According to PET-OMAD-S+D3(BJ) (machine-learned potential), 2H delafossite AgAlO$_{2}$ (uniaxial strain ∥ [1$\bar{1}$00]: +1.5%) has an energy difference ΔE with respect to the unstrained lattice of 2.036 meV atom⁻¹ and an applied uniaxial stress (σ > 0 for tension) of 4.047 GPa.
According to PBEsol+D3(BJ), Al3B4N7 (space group R3m) has a calculated lowest direct band-gap energy E$_{dir}$ of 3.954 eV.
At the rVV10 level, trigonal Sn$_{3}$Ge$_{2}$Se$_{10}$ (space group P$\bar{3}$m1) shows a calculated E$_{g}$ of 0.00 eV.
At the HSE06 level, NbNi3 (space group Pm-3n) shows a mean atomic volume of 12.2 Å³/atom. When NbNi3 (Pmmn) is measured, the volume is 12.32 Å³/atom (diffraction).
According to r²SCAN, trigonal MgZn$_{3}$Se$_{2}$Te$_{2}$ (space group P3m1) (under 4 GPa pressure) has a calculated lowest direct band-gap energy E$_{dir}$ of 1.444 eV.
At the HSE06 level, hexagonal Ta$_{2}$SiC (space group P6$_{3}$/mmc) shows a mean atomic volume of 13.6 Å³/atom.
At the r2SCAN+SOC level, tetragonal Sr$_{2}$CaAl (space group P4/mmm) shows a mean atomic volume of 39.9 Å³/atom.
According to LDA (VWN), W3Ti (space group Pm-3n) has an electronic density of states near the Fermi level (within about 0.2 eV) of 1.053 states/eV per atom.
At the PBEsol level, Ti3Ni2PdGe3 (space group Amm2) shows a bulk elastic modulus of 173 GPa.
At the HSE06 level, MnCo3 (space group Pm-3m) shows an electronic density of states near the Fermi level (within about 0.2 eV) of 0.227 states/eV per atom, a spin polarisation in the vicinity of the Fermi level of -30.84 % and a maximum spin magnetic moment on a single atom of 3.883 μ_B. Experimentally, Co0.75Mn0.25 (alloy, Fm-3m) has an ordered moment of 0.6 μB (for Co, average moment).
According to HISS, rhombohedral Zn$_{3}$GaAlSe$_{6}$ (space group R3m) has a mean atomic volume of 22.5 Å³/atom.
At the MACE-MPA-0 (machine-learned potential) level, tetragonal CaCo$_{2}$Si$_{2}$ (space group I4/mmm) (uniaxial strain ∥ [110]: +2%) shows a mean atomic volume of 15.2 Å³/atom.